BLYP predicts that AlPd2 (Pnma) has a cell parameter a of 5.712 Å, a unit-cell parameter b of 4.113 Å and a c lattice constant of 7.945 Å.
BLYP gives CsLaO12P4 (P2_1) a ΔEf of -2.48 eV atom⁻¹.
r²SCAN+D4 predicts that FeLaO3 perovskite (Pnma) has a spin magnetic moment μS on the iron atom of 3.79 μ_B. Measurements on it find an ordered moment of 4.4 μB (for Fe, 110 K, neutron powder diffraction).
r²SCANh gives perovskite KO3Ta a NAC-corrected ω_max at Γ of 812 cm-1.
DFT-HSE06 gives Ce2O3 (P-3m1) a spin magnetic moment μS on the cerium atom of 0.92 μ_B.
DFT-PBEsol predicts that millerite (NiS) (R3m) has a cell parameter a of 9.405 Å and a c lattice constant of 3.097 Å. Experimentally, it has a = 9.59, c = 3.15 Å (B13 millerite).
evGW0 predicts that BiISe (Pnma) (lattice parameters and atomic positions from r2SCAN+rVV10) has a theoretical E_gap of 2.42 eV. As measured, it has an optical gap of 1.32 eV (light polarised E perpendicular to c).
B3LYP predicts that hexagonal FeGe has a ΔEf of 0.09 eV atom⁻¹.